Computed values

Sr2Bi2O2S3 [No. 12]
functional: r²SCAN
remark: without LO-TO splitting
ω_max(Γ): 581 cm⁻¹

Ag2HgGeTe4 [No. 121], +0.5% equibiaxial strain in (100)
functional: PET-OMat-S+D3(BJ) (machine-learned potential)
remark: without LO-TO splitting
ω_max(Γ): 215 cm⁻¹

Nb2GaAl3 [No. 166]
functional: MACE-MPA-0 (machine-learned potential)
remark: without LO-TO splitting
ω_max(Γ): 524 cm⁻¹

Pd2AuZn3 [No. 123], +0.5% equibiaxial strain in (001)
functional: r²SCAN
remark: without LO-TO splitting
ω_max(Γ): 195 cm⁻¹

ZrTiAg [No. 107]
functional: PET-OMat-S (machine-learned potential)
remark: without LO-TO splitting
ω_max(Γ): 247 cm⁻¹

Al3BN4 [No. 215], at a pressure of 4.5 GPa
functional: r2SCAN+D4
remark: without LO-TO splitting
ω_max(Γ): 806 cm⁻¹

ScCu4Ga [No. 216]
functional: HSE12s
remark: without LO-TO splitting
ω_max(Γ): 319 cm⁻¹

RbIn4I5 [No. 87], +2.25% equibiaxial strain in (001)
functional: PBE0+SOC
remark: without LO-TO splitting
ω_max(Γ): 101 cm⁻¹

RuGe [No. 191], lattice fixed to that of FeGe
functional: r²SCAN
remark: without LO-TO splitting
ω_max(Γ): 412 cm⁻¹

hexagonal CdTe, at a pressure of 4 GPa
functional: PET-OMAD-S (machine-learned potential)
remark: without LO-TO splitting
ω_max(Γ): 169 cm⁻¹
experimental value: CdTe (F-43m) at ambient pressure: highest zone-centre phonon = 141 cm⁻¹ (Raman scattering)

Sn4Se2STe [No. 65]
functional: GGA-PBEsol
remark: without LO-TO splitting
ω_max(Γ): 160 cm⁻¹

Sn3S2Se4 [No. 164]
functional: rVV10
remark: without LO-TO splitting
ω_max(Γ): 294 cm⁻¹

ZrRh2Li [No. 123], sheared by +2.4% between the [110] and [001] axes
functional: MACE-MPA-0 (machine-learned potential)
remark: without LO-TO splitting
ω_max(Γ): 415 cm⁻¹

C54 TiGe2 [No. 70], uniaxial strain ε = -0.5% along [001]
functional: GGA-PBEsol
remark: without LO-TO splitting
ω_max(Γ): 323 cm⁻¹

VWSi2C4 [No. 156], lattice fixed to that of HfWSi2C4
functional: HSE
remark: without LO-TO splitting
ω_max(Γ): 731 cm⁻¹

K2YO6I [No. 225], +1% equibiaxial strain in (001)
functional: rVV10
remark: without LO-TO splitting
ω_max(Γ): 729 cm⁻¹

rock salt CdSe, +2.4% biaxial (110) strain at constant perpendicular cell length
functional: r²SCAN
remark: without LO-TO splitting
ω_max(Γ): 74 cm⁻¹
experimental value: unstrained CdSe (P63mc): zone-centre TO phonon = 173.8 cm⁻¹ (single crystal, A1 or E1 not distinguished, Raman scattering)

Y2SSe2 [No. 166], lattice fixed to that of Bi2SSe2
functional: PET-OMAD-S+D3(BJ) (machine-learned potential)
remark: without LO-TO splitting
ω_max(Γ): 275 cm⁻¹

In2Ga4AlP7 [Imm2]
functional: GGA-PBEsol
remark: without LO-TO splitting
ω_max(Γ): 442 cm⁻¹

NiLa3O [Pm-3m]
functional: HSE
remark: without LO-TO splitting
ω_max(Γ): 392 cm⁻¹

RhPt2Al4 [No. 166]
functional: SevenNet-l3i5 (machine-learned potential)
remark: without LO-TO splitting
ω_max(Γ): 316 cm⁻¹

In2Ga2S5Se [No. 5]
functional: SevenNet-l3i5 (machine-learned potential)
remark: without LO-TO splitting
ω_max(Γ): 318 cm⁻¹

V3MoSi2 [Cmmm]
functional: HSE
remark: without LO-TO splitting
ω_max(Γ): 409 cm⁻¹

TiRuFeGe [No. 216], uniaxial strain ε = +1.5% along [001]
functional: GGA-PBEsol
remark: without LO-TO splitting
ω_max(Γ): 271 cm⁻¹

ScZr3C [No. 221]
functional: DFT-LDA
remark: without LO-TO splitting
ω_max(Γ): 531 cm⁻¹

BaPtAu4 [Cmmm]
functional: r²SCAN
remark: without LO-TO splitting
ω_max(Γ): 174 cm⁻¹

SrCdAsI [R-3m], +2% biaxial strain in the (0001) plane, other dimensions held
functional: rVV10
remark: without LO-TO splitting
ω_max(Γ): 161 cm⁻¹

Sn2S3Te [No. 164], +1% equibiaxial strain in (0001)
functional: rVV10
remark: without LO-TO splitting
ω_max(Γ): 269 cm⁻¹

FePt2Ni [No. 123], +1% equibiaxial strain in (001)
functional: GGA-PBEsol
remark: without LO-TO splitting
ω_max(Γ): 233 cm⁻¹

Sc2PbSnO6 [No. 146], +2% equibiaxial strain in (0001)
functional: SevenNet-l3i5 (machine-learned potential)
remark: without LO-TO splitting
ω_max(Γ): 601 cm⁻¹

fluorite-type NiSi2, sheared by +2.25% between the [110] and [001] axes
functional: MACE-MPA-0 (machine-learned potential)
remark: without LO-TO splitting
ω_max(Γ): 277 cm⁻¹

LaSeO3H [P21/m], on the lattice of LaSeO3F
functional: r²SCAN
remark: without LO-TO splitting
ω_max(Γ): 1086 cm⁻¹